First-principles data

With r2SCAN meta-GGA, we obtain for tetragonal CaMg3Rh4N4 (space group I4/mmm) a density of 6.086 g/cm³, a mean distance to the nearest neighbour of 2.031 Å, a lattice constant a of 6.453 Å, a lattice constant c of 7.610 Å, a mean distance from Ca to its 4 nearest neighbours of 2.382 Å and a mean distance from Mg to its 4 nearest neighbours of 2.249 Å.
With r2SCAN meta-GGA, we obtain for Cu3Au-type CrPt3 a density of 17.89 g/cm³, a mean distance to the nearest neighbour of 2.755 Å, a lattice constant a of 3.896 Å and a mean distance from the Pt site to its 12 nearest neighbours of 2.755 Å. As measured, CrPt3 (Pm-3m) has a = 3.874 Å (quoted Cr-Cr distance along the cube edge).
With HSE06 hybrid DFT, we obtain for orthorhombic Cd4BeSe2Te3 (space group Imm2) a density of 5.540 g/cm³, a mean distance to the nearest neighbour of 2.650 Å, a lattice constant a of 4.355 Å, a lattice constant b of 4.356 Å, a lattice constant c of 31.59 Å and a mean distance from the Be site to its 4 nearest neighbours of 2.525 Å.
With r2SCAN meta-GGA, we obtain for tetragonal ScAgS2 (space group P-421m) a density of 4.649 g/cm³, a mean distance to the nearest neighbour of 2.552 Å, a lattice constant a of 6.354 Å, a lattice constant c of 3.838 Å and a mean distance from the S site to its 5 nearest neighbours of 2.605 Å.
Calculations on MgAgCl3 (space group R-3) (+3% biaxial strain in the (0001) plane) with r2SCAN meta-GGA yield a density of 3.478 g/cm³.
With GGA-PBEsol, we obtain for TlSbBr6 (space group C2/m) a density of 4.551 g/cm³, a mean distance to the nearest neighbour of 2.683 Å, a lattice constant a of 10.26 Å, a lattice constant b of 8.287 Å, a lattice constant c of 8.348 Å and a β of the conventional cell of 124.1 °.
With r2SCAN meta-GGA, we obtain for orthorhombic BeHf (space group Cmcm) a density of 10.00 g/cm³, a mean distance to the nearest neighbour of 2.450 Å, a lattice constant a of 3.340 Å, a lattice constant b of 9.976 Å, a lattice constant c of 3.737 Å and a mean distance from the Hf site to its 13 nearest neighbours of 2.951 Å.
Calculations on Fe2Rh6Al3Ga (space group I4mm) with r2SCAN meta-GGA yield a density of 9.146 g/cm³, a mean distance to the nearest neighbour of 2.577 Å, a lattice constant a of 4.218 Å, a lattice constant c of 17.95 Å, a mean distance from Al to its 8 nearest neighbours of 2.580 Å and a mean distance from Ga to its 8 nearest neighbours of 2.583 Å.
With GGA-PBEsol, we obtain for CaLaZnNbO6 (space group P1) a density of 5.859 g/cm³, a mean distance to the nearest neighbour of 2.053 Å, a lattice constant a of 5.556 Å, a lattice constant b of 5.579 Å, a lattice constant c of 5.580 Å and a mean distance from the Ca site to its 12 nearest neighbours of 2.812 Å.
With r2SCAN meta-GGA, we obtain for orthorhombic In5As2PSO2 (space group Pmm2) a density of 4.788 g/cm³, a mean distance to the nearest neighbour of 2.307 Å, a lattice constant a of 3.944 Å, a lattice constant b of 12.50 Å, a lattice constant c of 5.761 Å and a mean distance from As to its 4 nearest neighbours of 2.602 Å.
Calculations on ZnCd3SSe2Te (space group Cm) with HSE06 hybrid DFT yield a density of 5.356 g/cm³, a mean distance to the nearest neighbour of 2.555 Å, a lattice constant a of 14.26 Å, a lattice constant b of 4.270 Å, a lattice constant c of 7.457 Å and a β of the conventional cell of 100.4 °.
Calculations on rhombohedral Ge3C4 (space group R3m) with r2SCAN meta-GGA yield a density of 5.301 g/cm³, a mean distance to the nearest neighbour of 1.772 Å, a lattice constant a of 3.019 Å, a lattice constant c of 63.34 Å and a mean distance from the C site to its 4 nearest neighbours of 1.804 Å.
With r2SCAN meta-GGA, we obtain for tetragonal AlHfBi (space group P4/nmm) a density of 9.947 g/cm³, a mean distance to the nearest neighbour of 2.906 Å, a lattice constant a of 4.433 Å, a lattice constant c of 7.042 Å and a mean distance from the Al site to its 9 nearest neighbours of 3.018 Å.
With r2SCAN meta-GGA, we obtain for monoclinic Cs3KRb2Au3I3 (space group Cm) a density of 4.476 g/cm³, a mean distance to the nearest neighbour of 3.546 Å, a lattice constant a of 8.939 Å, a lattice constant b of 15.48 Å, a lattice constant c of 8.981 Å and a β of the conventional cell of 109.4 °.
Calculations on tetragonal AgGaGeSe4 (space group I-4) with r2SCAN meta-GGA yield a density of 5.266 g/cm³, a mean distance to the nearest neighbour of 2.426 Å, a lattice constant a of 5.834 Å, a lattice constant c of 10.49 Å and a mean distance from the Ga site to its 4 nearest neighbours of 2.430 Å. As measured, AgGaGeSe4 (tetragonal, I-42d) has a density of 5.389 g/cm³ (calculated from X-ray cell).
Calculations on RhCu2Sn (space group C2/m) with r2SCAN meta-GGA yield a density of 10.16 g/cm³, a mean distance to the nearest neighbour of 2.699 Å and a mean distance from Sn to its 12 nearest neighbours of 2.722 Å.
Calculations on tetragonal V2CuPd5 (space group I4/mmm) with r2SCAN meta-GGA yield a density of 10.31 g/cm³, a mean distance to the nearest neighbour of 2.638 Å, a lattice constant a of 3.823 Å, a lattice constant c of 15.37 Å, a mean distance from Cu to its 12 nearest neighbours of 2.750 Å and a mean distance from Pd to its 12 nearest neighbours of 2.717 Å.
With rVV10, we obtain for Ge2GaSbSe5 (space group R3m) a density of 5.308 g/cm³, a mean distance to the nearest neighbour of 2.715 Å, a lattice constant a of 3.967 Å, a lattice constant c of 50.37 Å and a mean distance from the Ga site to its 6 nearest neighbours of 2.767 Å.
With HSE06+D3, we obtain for orthorhombic HSF (space group P212121) a density of 2.147 g/cm³, a mean distance to the nearest neighbour of 1.453 Å, a lattice constant a of 3.645 Å, a lattice constant c of 7.246 Å and a mean distance from the S site to its first shell of neighbours of 1.338 Å.
Calculations on tetragonal Hf4CuZn (space group P4/mmm) with r2SCAN meta-GGA yield a density of 12.25 g/cm³, a mean distance to the nearest neighbour of 2.864 Å, a lattice constant a of 3.182 Å, a lattice constant c of 11.28 Å and a mean distance from the Hf site to its 12 nearest neighbours of 3.040 Å.
Calculations on Au2CuSb2Sn (space group R3m) with GGA-PBEsol yield a density of 9.984 g/cm³, a mean distance to the nearest neighbour of 2.718 Å, a lattice constant a of 4.471 Å, a lattice constant c of 23.63 Å and a mean distance from the Sb site to its first shell of neighbours of 3.042 Å.
With HSE06 hybrid DFT, we obtain for orthorhombic Mg5CdTe2SSe3 (space group Pmm2) a density of 4.708 g/cm³, a mean distance to the nearest neighbour of 2.724 Å, a lattice constant a of 3.959 Å, a lattice constant b of 5.649 Å, a lattice constant c of 11.96 Å and a mean distance from S to its 6 nearest neighbours of 2.721 Å.
Calculations on trigonal Mg6TeS5 (space group P31m) with r2SCAN meta-GGA yield a density of 2.488 g/cm³, a mean distance to the nearest neighbour of 2.472 Å, a lattice constant a of 7.121 Å, a lattice constant c of 6.591 Å, a mean distance from Te to its 4 nearest neighbours of 2.761 Å and a mean distance from S to its 4 nearest neighbours of 2.459 Å.
With r2SCAN meta-GGA, we obtain for hexagonal MoCo5 (space group P-62m) (remark: doubtful) a density of 9.552 g/cm³, a mean distance to the nearest neighbour of 2.485 Å, a lattice constant a of 4.373 Å, a lattice constant c of 4.100 Å and a mean distance from the Mo site to its 12 nearest neighbours of 2.541 Å.